Cs2UAs2O9 (Pmmn): theory against experiment

Volume. Calculations give 19.39 Å³/atom with r2SCAN. Experiment gives 19.07 Å³/atom (293 K, diffraction).